Q: What does r2SCAN meta-GGA give for Pd7SrClF15 (02-21) (R3) (remark: may be polar)?
A: The surface energy is 0.63 J/m2.

Task: estimate the r2SCAN+U+rVV10 result for Mn9Co4O26 (P3c1).
Answer: largest atomic moment 2.68 μB, magnetisation 0.81 T and lead of parallel spins over the best other order -1 meV per magnetic atom

Q: What does HSE06 hybrid DFT give for Mo4LaPb3O15N (P1)?
A: The theoretical band gap with spin-orbit coupling is 3.19 eV.

As measured, CdBiO2I (alloy, I4/mmm) has a band gap of 2.52 eV (nanostructure, optical absorption edge).
Q: What does HSE06 hybrid DFT give for CdBiO2I (P4mm)?
A: The theoretical least direct gap is 3.03 eV.

Task: estimate the HSE06 hybrid DFT result for ZnHfAs2 (P3m1).
Answer: volume 21.8 Å³/atom

Task: estimate the r2SCAN+rVV10 result for SrBa3C6 (Pm).
Answer: net moment 0.00 μB/atom

Q: What does r2SCAN meta-GGA give for Al2GaNb (I-4m2)?
A: The mean energy of a set of vacancies is 1.67 eV.

Q: What does r2SCAN meta-GGA give for PbHf2Ge9O24 (P-31m)?
A: The density is 7.29 g/cm³, the energy above competing phases is 48 meV/atom and the cohesive energy is 5.33 eV/atom.

Task: estimate the HSE06 hybrid DFT result for K2ZrGe2O7 (C2/c).
Answer: theoretical least direct gap 6.02 eV

Q: What does r2SCAN+U, at the ground state's structure give for Ca10(CO3)(PO4)6 (P1)?
A: The estimated depth of Ce³⁺'s 5d level below the conduction band is 1.60 eV.

Q: What does HSE06 hybrid DFT give for NbMgLi5N4 (Pmmn)?
A: The theoretical least direct gap is 4.13 eV.

Q: What does r2SCAN meta-GGA give for SrGeF6 (R-3)?
A: The volume is 12.2 Å³/atom.

Task: estimate the r2SCAN meta-GGA result for GaMo2Ti2C3 (P6_3/mmc).
Answer: net moment 0.00 μB/atom

Q: What does r2SCAN meta-GGA give for Ca6C9H9Br10Cl2 (P-3)?
A: The density is 2.71 g/cm³, the energy above competing phases is 32 meV/atom and the cohesive energy is 4.51 eV/atom.

Q: What does r2SCAN+rVV10 give for Be2HfMg3B26 (C2)?
A: The volume is 8.3 Å³/atom.

Task: estimate the r2SCAN meta-GGA result for TaTi5KSi10As2 (Imm2).
Answer: density 4.83 g/cm³, energy above competing phases 44 meV/atom, cohesive energy 5.02 eV/atom and states at Fermi level 0.27 per eV per atom

Task: estimate the r2SCAN+rVV10 result for Tb3AsSe3 (Pm-3m) (remark: 4f levels left out).
Answer: theoretical band gap 0.28 eV

Q: What does r2SCAN meta-GGA give for Nb2MgO6 (10-11) (P-31m) (remark: perhaps lowered by a distortion)?
A: The surface energy is 0.63 J/m2.

Q: What does HSE06 hybrid DFT give for BiAlB2O6 (R-3)?
A: The theoretical band gap is 5.60 eV.

Q: What does r2SCAN+rVV10 give for Sn12IrCs3 (Fm-3)?
A: The net moment is 0.00 μB/atom.

Task: estimate the r2SCAN meta-GGA result for TaV26N27 (P-6m2).
Answer: density 6.75 g/cm³, energy above competing phases 8 meV/atom, cohesive energy 6.12 eV/atom and states at Fermi level 0.10 per eV per atom

Q: What does r2SCAN meta-GGA give for HfGd2SrO6 (Cmc2_1)?
A: The bulk modulus is 122 GPa.

Q: What does r2SCAN+U give for Mo11Ta12MnO48 (Fmmm)?
A: The shear modulus is 87 GPa and the Young's modulus is 231 GPa.

Q: What does r2SCAN meta-GGA give for Sn16Co16MoNb15 (I-43m)?
A: The volume is 17.3 Å³/atom.

Task: estimate the r2SCAN meta-GGA result for BeCd3S8 (R3).
Answer: volume 20.3 Å³/atom

Task: estimate the r2SCAN+rVV10 result for LuMg2InO10P2 (P2_1/c).
Answer: volume 12.2 Å³/atom

Q: What does r2SCAN meta-GGA give for GaTaSc2C2 (P6_3/mmc)?
A: The volume is 14.6 Å³/atom.

Task: estimate the DD-r2SCANH with spin-orbit coupling result for MoMg2CaO6 (R3).
Answer: theoretical band gap 4.67 eV

Task: estimate the r2SCAN meta-GGA result for Zn19Zr19NbN40 (Cm).
Answer: volume 12.4 Å³/atom

Task: estimate the r2SCAN+rVV10 result for Al2Pt2Cs (11-23) (R-3m).
Answer: surface energy 0.39 J/m2

Task: estimate the r2SCAN meta-GGA result for GaIr3Sc2 (Cmmm).
Answer: net moment 0.00 μB/atom

Task: estimate the r2SCAN meta-GGA result for AlInS3 (010) (Cc).
Answer: surface energy 0.60 J/m2